DFT results

FeAu5Ag2 [I4/mmm, No. 139]
functional: HSE
magnetization M: 0.45 μB per atom

Nb2ReS4Se2 [P3m1, No. 156]
functional: HSE06+D3(BJ)
calculated energy band gap: 0.00 eV

C6Br8O4 [P-1, No. 2], at 3 GPa
functional: r²SCAN+D3(BJ)
remark: doubtful
hole conductivity effective mass (directional harmonic mean): 2.060 m0

Ag3AuIn8 [I4/m, No. 87]
functional: r²SCAN+SOC
remark: doubtful: it includes the strain energy of another functional's geometry
E_form: -0.08 eV per atom

Ag3AsO3 [R3c, No. 161]
functional: AM05
electron effective mass: 1.04 m0

Ti3Au5 [P4/mmm, No. 123], +0.75% shear strain between [001] and [100]
functional: r²SCAN
density of states within about 0.2 eV of the Fermi energy: 0.595 states/eV per atom
spin polarization near E_F: 24.31 %
highest spin moment of any atom: 0.728 Bohr magnetons
strain energy: 0.206 meV/atom
shear stress σ_s: 0.523 GPa

La3Sc2In2N7 [I4/mmm]
functional: PET-OMat-S (machine-learned potential)
volume per atom: 15.4 Å^3/atom

indium monotelluride (InTe) [Fm-3m, No. 225], +1% uniaxial strain along [110]
functional: HSE03
calculated energy band gap: 0.00 eV
experimental value: unstrained InTe (tetragonal TlSe-type, I4/mcm): band gap 0.4 eV (77 K, scanning tunnelling spectroscopy)

La2Fe2O3S2 [I4/mmm], +2.4% uniaxial strain along [110], other dimensions held
functional: r²SCAN
spin polarization near E_F: -99.95 %
highest spin moment of any atom: 3.555 Bohr magnetons
strain energy: 5.617 meV/atom
uniaxial stress (+ tensile, − compressive): 4.785 GPa
experimental value: unstrained La2Fe2O3S2 (anti-Sr2MnO2Mn2Sb2 type, tetragonal, I4/mmm): ordered moment 3.3 μB (for Fe, 1.8 K, neutron powder diffraction)

V3C2 [Cmcm]
functional: HISS
volume per atom: 9.3 Å^3/atom

NiCdC6N6 [Fm-3m, No. 225]
functional: SG4
calculated smallest valence-to-conduction band gap at the same k-point: 3.630 eV

Mg3ZnN2O [P4/mmm, No. 123]
functional: GGA-PBEsol
Hill-averaged shear modulus G_H: 68.80 GPa
aggregate Young's modulus Y (VRH): 174.5 GPa
C11: 263.8 GPa
C12: 22.63 GPa
C13: 62.73 GPa

Cs2H4AsPO8 [C2, No. 5]
functional: MACE-MPA-0 (machine-learned potential)
volume per atom: 16.4 Å^3/atom

Y2Pt6Al [C2/m, No. 12], +1.5% biaxial strain in the (001) plane
functional: MVS
density of states within about 0.2 eV of the Fermi energy: 0.391 states/eV per atom

Y2Zn2Pb [P4/mbm, No. 127]
functional: r²SCAN-L
calculated energy band gap: 0.00 eV

VPd3 [Fmmm, No. 69], +1% biaxial strain in the (001) plane
functional: MEAM (force field)
strain energy: 1.051 meV/atom
mean in-plane stress σ_∥ (positive = tensile): 1.186 GPa

Bi2SeO6 [Ccce, No. 68]
functional: GGA-PBEsol
calculated smallest valence-to-conduction band gap at the same k-point: 2.105 eV

BaO [P63mc]
functional: HSE
calculated energy band gap: 3.56 eV
experimental value: BaO (Fm-3m): band gap 4.2 eV (single crystal)

Nb3TeI7 [P3m1, No. 156]
functional: r²SCAN+D3(BJ)
E_form: -0.90 eV per atom

CrPTe3 [C2/m], +1% biaxial strain in the (001) plane
functional: rev-vdW-DF2
magnetization M: 0.54 μB per atom

MnCr2GeSe6 [R3]
functional: HSE
calculated energy band gap: 0.00 eV

ordered Mg0.25Zn0.75Se0.25Te0.75 [Amm2, No. 38]
functional: HSE
unit-cell parameter a: 4.320 Å
lattice constant b: 8.650 Å
lattice parameter c: 12.25 Å
density: 4.950 g/cm³
average nearest-neighbor distance: 2.610 Å

InGeO3 [P-31m, No. 162]
functional: GGA-PBEsol
static dielectric constant κ: 9.7

perovskite potassium zinc fluoride
functional: WC
volume per atom: 13.3 Å^3/atom
experimental value: volume 13.29 Å³/atom (diffraction)